Computed values

- MgZnTe2 (space group R3m, no. 160), silver-on-zinc substitution (Ag_Zn) (site 1 of 2), 1 in 8: r²SCAN cell length a 4.434 Å, length of lattice vector c 44.10 Å, average distance from the impurity site to the 4 nearest atoms 2.774 Å, relative variation of the volume per atom 0.570 %
- Mo2SeTe3 (space group P3m1, no. 156), antimony-on-tellurium substitution (Sb_Te) (site 3 of 3), 1 in 12: PBEsol theoretical largest gap near EF 0.447 eV, theoretical energy separation between the highest filled and lowest empty states 0.000 eV
- Sn2STe (space group Cm, no. 8), (010) facet, 6.4 Å film: HSE06@PBE (remark: doubtful: the step to a band edge, which was taken from another method's bands, may not hold here) theoretical band gap 0.43 eV
- PdPb2 (space group I4/mcm, no. 140), (101) facet, 4.5 Å film: PBEsol (remark: doubtful: it includes the strain energy of another functional's geometry) surface energy 0.66 J m⁻²
- Zr6CN5 (space group Cmmm, no. 65): r2SCAN+rVV10 density of states within about 0.4 eV of the Fermi energy 0.283 states/eV per atom
- tin dioxide (space group P3121, no. 152), (10-10) facet, 7.6 Å film: PBEsol theoretical direct band gap 1.378 eV [lab value: bulk SnO2 (rutile, P42/mnm): band gap = 3.6 eV (single crystal)]
- bismuth telluride (space group R-3m, no. 166), two-dimensional (2D) nanosheet, 1 layer: LDA ionization energy 5.40 eV [lab value: Bi2Te3 (R-3m): ionisation energy = 5.3 eV (photoemission threshold)]
- Fe2PtPd (space group Pmmm, no. 47), (110) facet, 6.5 Å film: PBEsol ⟨dNN⟩ 2.595 Å, slab thickness d between the centres of the outermost atoms 4.357 Å, minimum distance between any two atoms 2.581 Å
- rutile TiO2 (space group P42/mnm), (001) surface, 7.4 Å film: revTPSS ionization energy 5.63 eV [lab value: ionisation energy = 7.57 eV (single crystal, (001) face, UPS work function plus XPS valence-band edge)]
- wurtzite SiGe, (11-20) facet, 5.9 Å film, hydrogen-capped: RPBE theoretical band gap 2.28 eV [lab value: Si0.5Ge0.5 (alloy, amorphous): optical gap = 1.45 eV (film, hydrogenated a-Si,Ge:H, about 50 at.% Ge, glow discharge, Tauc plot)]
- body-centered tetragonal tin (space group I4/mmm, no. 139), lead at a substitutional site (Pb_Sn), 3.12% Pb: r2SCAN+rVV10 density of states within about 0.4 eV of the Fermi energy 0.522 states/eV per atom
- SnTiO4 (space group Pmmm, no. 47): r²SCAN ΔEf -2.56 eV/atom
- lutetium monosulfide (space group P63/mmc, no. 194), (10-10) facet, 12.5 Å film: PBEsol ⟨dNN⟩ 2.659 Å, slab thickness d between the centres of the outermost atoms 11.36 Å, minimum distance between any two atoms 2.623 Å
- hafnium titanate (space group C2/m, no. 12), (001) facet, 14.5 Å film: rev-vdW-DF2 ionization energy 7.10 eV
- Sc2AlGaN4 (space group Cm, no. 8): PET-MAD-S 1.6 (machine-learned potential) transverse elastic wave velocity in the polycrystal 5.365 km/s, Debye temperature from elastic wave velocities 816.7 K
- CaNiZnP2 (space group I-4m2): PET-OMat-S (machine-learned potential) bulk modulus 72 GPa